compound; symmetry; method; average volume per atom [Å³ per atom]; expt.
Ag2CdSiTe4; I-42m, #121; GGA-PBEsol; 31; -
anatase TiO2; I41/amd; AM05; 11; volume = 11.36 Å³/atom (diffraction)